ordered W<sub>0.5</sub>Mo<sub>0.5</sub>SSe (space group Pm), +2% biaxial strain parallel to (001) by r²SCAN+D3(BJ) → strain energy E<sub>s</sub> 11.83 meV atom⁻¹, average in-plane stress (tensile positive) 4.909 GPa
TiMoSi4 (space group F222), +2% uniaxial strain along [100] by MACE-MPA-0 (machine-learned potential) → strain energy E<sub>s</sub> 4.995 meV atom⁻¹, axial stress under uniaxial loading (tensile positive) 5.699 GPa
CaPd<sub>5</sub> (space group P6/mmm) by LDA → density of states N(E) averaged over approximately E<sub>F</sub> ± 0.2 eV 0.823 states/eV per atom
GeS, 2D sheet, in the GeSe lattice by PBE → CBM depth below vacuum 3.47 eV
Si<sub>2</sub>Zr (space group Fddd) by PBEsol (remark: doubtful: it includes the strain energy of another functional's geometry) → formation energy per atom -0.66 eV atom⁻¹ [experimental value: Si2Zr (orthorhombic, Cmcm): formation enthalpy = -159.4 kJ/mol (298 K)]
ScCd4 (space group I4/m), -3% uniaxial strain along [001], other dimensions held by PBEsol → average nearest-neighbour interatomic distance 2.936 Å, shortest Sc–X distance (X in the first shell) 3.036 Å, distance from Sc to its farthest first-shell neighbor 3.116 Å
CLi (space group Immm), (001) plane strained biaxially by +4.5%, remaining dimensions unchanged by PBEsol (remark: without LO-TO splitting) → top zone-centre optical mode 1857 cm⁻¹ [experimental value: unstrained CLi (Immm): highest zone-centre phonon = 1872 cm⁻¹ (powder, Raman at room temperature)]
Cu<sub>3</sub>GaIn<sub>2</sub>Se<sub>6</sub> (space group P-4m2), +0.5% biaxial strain parallel to (001) by revPBE+D3(BJ) → cell volume per atom 23.4 Å³/atom